First-principles data

Formula	Symmetry	Case	Theory	Remark	Volume [Å³ per atom]	experiment
C3 Ge1 Si4	P-43m, No. 215	-3% (001) biaxial strain	PET-MAD-S 1.6 (machine-learned potential)	-	12.0	-
L12 FeNi3	-	-	MACE-MPA-0 (machine-learned potential)	-	11.2	volume = 11.14 Å³/atom (diffraction)
TiFeO3	Cmcm	-	DFT (PBEsol)	-	9.5	TiFeO3 (R-3): volume = 10.53 Å³/atom (diffraction)
tungstenite (tungsten disulphide)	P6_3/mmc, No. 194	pressurized to 0.5 GPa	DFT-LDA	-	16.8	WS2 (P63/mmc) at ambient pressure: volume = 17.68 Å³/atom (diffraction)
N2 Pt1 Ti1	R-3m, No. 166	pressurized to 15 GPa	DFT (PBEsol)	-	9.8	-
As1 Ga7 P6	R3m, No. 160	-	DFT-LDA	-	20.0	-
InBSF4	F-43m	-	DFT (PBE)	-	13.4	-
ordered Zr0.25Ti0.75O2	Cm, No. 8	-	MACE-MPA-0+D3(BJ) (machine-learned potential)	-	12.9	-
Pb2ZrTiO6	Pmm2	+1.5% uniaxial strain along [100]	SevenNet-0 (machine-learned potential)	-	14.5	-
HfTi3Si4	Pmmm	+2% uniaxial strain along [010]	DFT (PBEsol)	-	15.0	-
ordered Sn0.5Ge0.5Se2	P-42_1m, No. 113	-	DFT (PBEsol)	-	25.3	-
TiSn2SiO8	C2/m	-	DFT (PBE)	-	10.9	-
C3 Ge1 Pb4	R3m, No. 160	-	DFT-LDA	-	21.4	-
Au1 Ga1 Te2	R3m, No. 160	-	PW91	-	31.7	-
B1 In1 P1 Sb1	Pmm2, No. 25	-	DFT (PBEsol)	-	21.1	-
Cr1 Mg2 O8 W1	Amm2, No. 38	-	PBE+U	-	13.3	-
cubic double perovskite barium yttrium niobate	-	-	DFT (PBE)	-	15.5	volume = 14.99 Å³/atom (diffraction)
Se6 Sn1 Sr1 Ti2	P4/mmm, No. 123	pressurized to 3 GPa	PET-OMAD-S (machine-learned potential)	-	23.0	-
alpha-manganese sulphate	-	FM spin arrangement	r2SCAN meta-GGA	-	12.0	MnSO4 (Cmcm): volume = 12.09 Å³/atom (diffraction)
1T-titanium(IV) selenide	-	pressurized to 3 GPa	GFN1-xTB (tight binding)	doubtful: it relaxed to a cell whose proportions differ from the given one's by over 8%	18.5	TiSe2 (P-3m1) at ambient pressure: volume = 21.80 Å³/atom (diffraction)
Mo1 Ru1	P-6m2, No. 187	pressurized to 5 GPa	r2SCAN meta-GGA	-	14.3	-
zinc-blende aluminium arsenide	-	-	DFT (PBEsol)	-	23.0	volume = 22.67 Å³/atom (diffraction)
ordered Ba0.75Sr0.25O	Pm-3m, No. 221	-	PET-OMat-S (machine-learned potential)	-	21.1	-
Hf2 S6 Ti1	Immm, No. 71	-	DFT (PBE)	-	19.3	-
Ag1 In1 O6 Si2	I-42m, No. 121	pressurized to 8 GPa	SevenNet-l3i5+D3(BJ) (machine-learned potential)	-	8.9	-
In2 S2 Se1	P-3m1, No. 164	-	PBE+D3(BJ)	-	27.1	-
Al2 Ni1	P-3m1, No. 164	-	EAM (force field)	doubtful: it relaxed to a cell whose proportions differ from the given one's by over 8%	14.8	-
1T-Li2MnO2	-	-	rigid-ion Morse (force field)	-	9.3	volume = 9.38 Å³/atom (diffraction)
BaSrTi2O6	Fm-3m	-	DFT (PBEsol)	-	12.2	-
ordered In0.5Ga0.25Al0.25N	P3m1, No. 156	+0.8% (0001) biaxial strain	GFN1-xTB (tight binding)	-	15.1	-
tantalum monocarbide (TaC)	P3m1, No. 156	-	DFT (PBE)	-	14.1	TaC (Fm-3m): volume = 11.04 Å³/atom (diffraction)
TaNb3Se8	P2/m	+1.5% uniaxial strain along [100]	MACE-MPA-0 (machine-learned potential)	-	22.6	-